Calculated properties

[r2SCAN] BaRhP in #198: E_form = -1.1 eV atom⁻¹
[PBEsol] Na₂Sr₂Ag₁₅ in #166, (01-12)-oriented surface: specific surface energy = 0.8 J m-2
[HSE06] Y₃AlO₆ in #36: calculated E_g (direct) = 6.24 eV, theoretical density = 4.98 g/cm3, E_hull (compound itself excluded from the hull) = 18 meV per atom
[HSE06] 3R-CuFeO₂: position of the strongest Raman peak above 50 cm⁻¹ (HSE06) = 697 cm^-1, HSE06-calculated scattering efficiency S of the strongest Raman band above 50 cm⁻¹ = 984.3 10⁻⁹ per cm and steradian, total Raman scattering efficiency above 50 cm⁻¹ (HSE06, LO modes excluded) = 1284.0 10⁻⁹ per cm and steradian, area of the dominant Raman line normalised to that of the whole spectrum, from the HSE06 hybrid functional = 77 %, maximum phonon frequency ω_max at Γ (HSE06, no NAC) = 697 cm^-1; vs lab value: highest zone-centre phonon = 692 cm⁻¹ (delafossite 3R rhombohedral, single crystal, 300 K, polarized micro-Raman)
[phonons alone in r²SCAN, at 300 K] V₂CAs MAX phase: r2SCAN electron mean free path at 300 K = 4.4 nm
[r2SCAN] CaSnO₃ in #62: E_form = -2.5 eV atom⁻¹
[r²SCAN+rVV10] Y₃AlS₆ in #36: bulk modulus = 72 GPa
[r2SCAN] MgZnO₂ in #26: theoretical density = 4.28 g/cm3, E_hull (compound itself excluded from the hull) = 51 meV per atom, E_coh = 4.47 eV atom⁻¹